Calculated properties

## lanthanum aluminate in I4/mcm, #140
r2SCAN results
atomic volume: 10.9 Å³ per atom
observed: LaAlO3 (Pm-3m): volume = 11.11 Å³/atom (diffraction)

## Zr5Ge0.75Sb2.25 in P63/mcm, random alloy
r2SCAN results
atomic volume: 21.9 Å³ per atom